Computed values

Q: What does HSE06 give for BiSc3O6 (space group Ia-3)?
A: The calculated direct band gap is 3.08 eV, the calculated Eg^SOC is 2.87 eV, the mass density is 5.59 g/cc and the E_hull (compound itself excluded from the hull) is 97 meV atom⁻¹.

Q: What does HSE06 give for I1 Mg12 Sb1 Te10 (space group P-42m)?
A: The calculated Eg is 2.8 eV.

Task: estimate the r2SCAN+rVV10 result for Ac1 Li6 Sb3 (space group Immm).
Answer: magnetic moment per atom 0.0 Bohr magnetons per atom

Q: What does r²SCAN give for Ca1 Ir1 O4 (space group P21)?
A: The E_form is -1.6 eV per atom.

Task: estimate the r2SCAN+rVV10 result for S4 Te2 W3 (space group C2/c).
Answer: bulk modulus 48 GPa

Q: What does r²SCAN give for F12 Ga1 Li1 Mg4 (space group I41md)?
A: The modulus of elasticity in shear is 49 GPa and the elastic modulus (E) is 125 GPa.

Task: estimate the HSE06 result for Ga5 Ir1 O15 Si3 (space group P-1).
Answer: E_form -2.1 eV per atom

Task: estimate the r²SCAN result for the (001) surface of Be1 O7 Pb2 Si2 (space group P-421m).
Answer: adsorption energy (E_ads) of H2O -0.55 eV

Task: estimate the HSE06 result for YMn11Ge11O33(BO3) (space group P1).
Answer: E_form -1.9 eV per atom

Task: estimate the r²SCAN result for F7 Pb2 Sb1 (space group Cmc21).
Answer: volume per atom 16 Å^3/atom

Q: What does r²SCAN give for the (001) surface of Ir2 Ni1 (space group Immm) (NM calculation)?
A: The γ_surf is 2.8 J/m^2.

As measured, PtTe (R-3m) has a band gap of 0 eV (a metal, no gap).
Q: What does r²SCAN give for PtTe (space group P63/mmc)?
A: The calculated Eg is 0.0 eV.

Task: estimate the r²SCAN result for Ni1 Pt2 (space group P-3m1).
Answer: magnetic moment per atom 0.0 Bohr magnetons per atom

Q: What does a fit to the RPA's screening (on r2SCAN's bands) give for h-magnesia (space group P63/mmc)?
A: The screening parameter is 1.38 Å⁻¹.

Task: estimate the HSE06+D3 result for Al1 Ga1 Te2 (space group P63mc).
Answer: E_form -0.4 eV per atom

Task: estimate the r²SCAN result for Nb1 Pd2 Rh3 (space group P-3m1).
Answer: bulk modulus 236 GPa

Q: What does r2SCAN+rVV10 give for Se5 Te1 (space group C2)?
A: The modulus of elasticity in shear is 12 GPa and the elastic modulus (E) is 31 GPa.

Task: estimate the r²SCAN result for Cu4 Lu1 Mg1 (space group F-43m).
Answer: modulus of elasticity in shear 54 GPa and elastic modulus (E) 139 GPa

Task: estimate the r²SCAN result for Co1 Mn1 Te2 (space group P-3m1).
Answer: bulk modulus 72 GPa

Q: What does r²SCAN give for Au3 Ca1 Cu1 Ga1 Si3 Y3 (space group P63/mmc)?
A: The E_form is -0.8 eV per atom.

Q: What does r²SCAN give for P4 Si2 W1 (space group R3m)?
A: The mass density is 4.51 g/cc, the E_hull (compound itself excluded from the hull) is 8 meV atom⁻¹ and the cohesive energy (E_coh) is 4.71 eV per atom.

Task: estimate the r²SCAN result for Hg2CuTi-type Mn2NiAl.
Answer: magnetic moment per atom 0.2 Bohr magnetons per atom

Task: estimate the r2SCAN+rVV10 result for Be1 Hg4 Se8 Zn3 (space group P2221).
Answer: ionisation energy of a hydrogen-like donor 4.1 meV, orbit radius of a donor electron in the hydrogenic model 112.5 Å and total (electronic + ionic) dielectric constant ε0 for screening of a point charge 15.6

Task: estimate the r²SCAN result for the (012) surface of Y2 Zn1 (space group Pnma).
Answer: E_vac − EF 3.3 eV

Q: What does r²SCAN give for Co10 Th1 Y1 (space group P6/mmm)?
A: The E_form is -0.1 eV per atom.

Q: What does r²SCAN give for B1 Be1 Co47 Si23 (space group Pm)?
A: The mass density is 7.65 g/cc, the E_hull (compound itself excluded from the hull) is 31 meV atom⁻¹, the cohesive energy (E_coh) is 5.01 eV per atom and the density of states at the Fermi level is 0.47 per eV per atom.

Task: estimate the r2SCAN+rVV10 result for Mg5 S4 Se1 (space group R-3m).
Answer: magnetic moment per atom 0.0 Bohr magnetons per atom

Task: estimate the r²SCAN result for the (0001) surface of Ba4 O8 Te1 V2 (space group R-3m).
Answer: E_vac − E_VBM 6.1 eV

Q: What does GGA-PBEsol give for Au4 Cu5 Ge4 Rb1 (space group I4/mcm)?
A: The mass density is 10.63 g/cc, the E_hull (compound itself excluded from the hull) is 68 meV atom⁻¹ and the density of states at the Fermi level is 0.25 per eV per atom.

Task: estimate the r²SCAN result for Ca1 La1 Tl2 (space group Fm-3m).
Answer: volume per atom 30 Å^3/atom

Q: What does r²SCAN give for the (010) surface of Ga1 Ir2 O6 (space group Cmmm)?
A: The γ_surf is 0.8 J/m^2.

Q: What does r²SCAN give for Al2 O6 Sr1 Th1 (space group I-42m)?
A: The magnetic moment per atom is 0.0 Bohr magnetons per atom.